Q: What does r²SCAN+rVV10 give for NaH₄BO₄ (space group Cc)?
A: The cell volume per atom is 8.2 Å³ per atom.
When NaH4BO4 (P21/c) is measured, the volume is 8.88 Å³/atom (diffraction).

Task: estimate the GGA-PBE result for MoAl₅ (space group P6₃22).
Answer: magnetization M 0.00 Bohr magnetons per atom